DFT results

PtSSe [Pm]; rVV10; volume: 20.6 A^3/atom
Ni2Mo3O8 [P63mc]; LDA+U; largest single-site spin moment (m_max): 1.742 μB; vs experiment: ordered moment = 1.47 μB (hexagonal, polar honeycomb M2Mo3O8 type, single crystal, for Ni, 2 K, single-crystal neutron diffraction)
MgTiCuIn, thin film exposing the (110) face, about 11 Å thick, with Sn for the outermost In; HSE; magnetization M: 0.33 μB/atom
In2Te(100) surface [Cmcm], 4.3 Å film; HSE12s; WF: 4.51 eV
MoRuGe(11-20) surface [P-6m2], 4.2 Å film; HSE; density of states within about 0.2 eV of the Fermi energy: 0.474 states/eV per atom
neptunium monoselenide(110) surface [Fm-3m], 6.0 Å film; GGA-PBEsol; magnetization M: 2.23 μB/atom
Ir3Ge(101) surface [I4/mcm], 4.4 Å film; TM; calculated band gap: 0.00 eV
RhCu5Al6 [Cmmm], (010) surface, 12.6 Å film; HSE; calculated band gap: 0.00 eV
Zr5Co2Ga [I4/mcm], Sn atom occupying a Ga lattice site, 1 in 4; r²SCAN; substitution energy: -0.03 eV
NpAsTe [P4/nmm], Sb atom occupying a Te lattice site, 25% Sb; GGA-PBEsol; density of states within about 0.4 eV of the Fermi energy: 2.253 states/eV per atom; spin polarization near the Fermi level: 86.24 %; net spin magnetisation per cell: 13.68 μB; largest single-site spin moment (m_max): 3.357 μB
Ni8AgCu3Sn4 [P4/mmm], Sb atom occupying a Sn lattice site (next to 4 Ag, 2 Cu and 8 Ni), 1 in 8; r²SCAN; substitution energy: 0.17 eV
Nb2Ru6B(111) surface [Fm-3m], 9.1 Å film; GGA-PBEsol; WF: 5.10 eV
SrAg5In, thin film exposing the (100) face, about 7 Å thick; r²SCAN; WF: 3.99 eV
MgCu5(10-10) surface [R32], 3.9 Å film; r²SCAN; density of states within about 0.2 eV of the Fermi energy: 0.365 states/eV per atom
TiCoSi [P31m], Rh substituting for Si (next to 6 Co and 3 Ti), 1 in 9; DFT-LDA (remark: doubtful: it includes the strain energy of another functional's geometry); substitution energy: 2.04 eV
LaPt4Ge12 [Im-3]; r²SCAN; unit-cell parameter a: 8.659 angstrom; vs experiment: a = 8.623 Å (filled skutterudite)
HfNi6Si4 [P-6m2], neutral Ni vacancy (12-fold site), 33-atom cell; r²SCAN (remark: doubtful: the average over energy may be far from the value at the Fermi level itself, and can even change the other way); density of states within about 0.4 eV of the Fermi energy: 0.451 states/eV per atom
Pb2CdSnTe4 [R3m], neutral Pb vacancy (site 1 of 2), 32-atom cell, from the pure elements; HSE (remark: doubtful: it includes the strain energy of another functional's geometry); E_f: 1.58 eV
AgAuPdSn(110) surface [F-43m], 18.4 Å film; GGA-PBEsol (remark: doubtful: the cells may differ in a second way, such as a distortion that only some of them made, so their differences needn't come from the stated change); E_surf: 0.83 J/m²
TaTiWMo5 [P42/mmc]; rev-vdW-DF2 (remark: doubtful: it includes the strain energy of another functional's geometry); E_mix (ref. TaW2Mo5 and TaTi2Mo5, both P42/mmc): -31.90 meV atom⁻¹
Ti2VAu [P42/mmc], neutral Ti vacancy, 32-atom cell; r²SCAN; density of states within about 0.4 eV of the Fermi energy: 0.899 states/eV per atom; spin polarization near the Fermi level: 4.33 %; net spin magnetisation per cell: 5.669 μB; largest single-site spin moment (m_max): 1.004 μB
Ba4Cu2Au [C2/m]; r²SCAN; density of states within about 0.4 eV of the Fermi energy: 0.763 states/eV per atom; Voigt–Reuss–Hill shear modulus: 9.39 GPa; Hill-averaged Young's modulus: 24.09 GPa; Poisson's ratio from the Hill-averaged bulk and shear moduli: 0.283; v_L (polycrystal): 2.416 km/s; shear sound speed (polycrystalline): 1.329 km/s
Na4GaI5 [C2/m]; vdW-DF2; reciprocal of the direction-averaged inverse hole effective mass: 1.134 m₀
Au2Ag7 [P-62m], Zn atom occupying an Ag lattice site (11-fold site), 1 in 21; vdW-DF2 (remark: doubtful: it includes the strain energy of another functional's geometry); substitution energy: -0.13 eV